DFT results

r2SCAN meta-GGA run on triclinic In5AlAs6 (space group P1), Mg-for-In substitution (Mg_In) (site 2 of 5), 1/20 substitution (remark: doubtful) finished: ΔE_sub = 0.08 eV
GFN1-xTB (tight binding) run on 8H-SiC (space group P63mc) finished: computed widest band gap in the vicinity of the Fermi level = 2.158 eV, computed ε(lowest unoccupied) − ε(highest occupied) = 2.158 eV; vs measured: band gap 2.86 eV (8H, indirect, exciton gap)
GGA-PBEsol run on orthorhombic AgPbSn (space group Fmmm), (110) facet, 9.9-Å-thick slab finished: γ_surf = 0.60 J/m²
rev-vdW-DF2 run on rhombohedral LiAgReI6 (space group R3) finished: magnetic moment = 0.33 Bohr magnetons per atom
HSE06@PBE run on BN (space group P-6m2), sheet, 2 layers finished: computed band gap = 5.72 eV; vs measured: BN (P-6m2): optical gap 5.83 eV (film, 1 layer, UV-vis absorption)
vdW-DF2 run on PdS2, neutral S vacancy (V_S) in a sheet, 24-atom supercell, S-rich conditions (remark: doubtful: it includes the strain energy of another functional's geometry) finished: E_form = 1.24 eV
BLYP run on C15 LaRu2 (space group Fd-3m), Pt-for-Ru substitution (Pt_Ru), 1/16 substitution (remark: doubtful: it includes the strain energy of another functional's geometry) finished: ΔE_sub = -1.69 eV
r2SCAN+D3(BJ) run on monoclinic HfZrSe2Te2 (space group P2/m), 2D form, 2-layer finished: work function φ = 5.05 eV
DFT-LDA run on trigonal CaInAl2As (space group P3m1), Pb-for-Al substitution (Pb_Al) (4-fold site), 1/12 substitution (remark: doubtful: it includes the strain energy of another functional's geometry) finished: ΔE_sub = 0.59 eV
GGA-PBEsol run on cubic GaSn15Ge16 (space group I-43m) finished: lattice parameter a = 12.17 Å
GGA-PBEsol run on CaF2-type CoSi2, (110) facet, 7.5-Å-thick slab finished: mean nearest-neighbour distance = 2.286 Å, slab thickness d between the centres of the outermost atoms = 5.690 Å, closest atom–atom distance = 2.281 Å
GGA-PBEsol run on NaBiSe2 (space group R3m), (11-20) surface, 7.4 Å film finished: mean nearest-neighbour distance = 2.671 Å, slab thickness d between the centres of the outermost atoms = 5.138 Å, closest atom–atom distance = 2.571 Å